OFR2 gives ULi$_{3}$O$_{4}$ in I4/mmm (uniaxially strained by +3% along [100]) a volume per atom of 10 Å^3/atom.

r2SCAN+D3(BJ) predicts that OsHBr$_{6}$ in C2/m (P = 2 GPa) has a volume per atom of 24 Å^3/atom.

PET-OMAD-S (machine-learned potential) predicts that Ba2SeTe in R-3m has a volume per atom of 38 Å^3/atom.

r²SCAN gives ordered PbS$_{0.5}$Te$_{0.5}$ in I-42d a volume per atom of 41 Å^3/atom.

MS-PBEl gives AlSc$_{3}$O in P6$_{3}$/mmc a volume per atom of 18 Å^3/atom.

TM gives In$_{3}$P$_{2}$Sb in I-4m2 a volume per atom of 28 Å^3/atom.

HSE gives Ni$_{2}$LiP$_{2}$ in I4/mmm a volume per atom of 13 Å^3/atom. In experiments on Ni2LiP2 (I4/mmm), the volume is 13.04 Å³/atom (diffraction).

r2SCAN+SOC gives Cu$_{3}$V in P4/mmm a volume per atom of 12 Å^3/atom.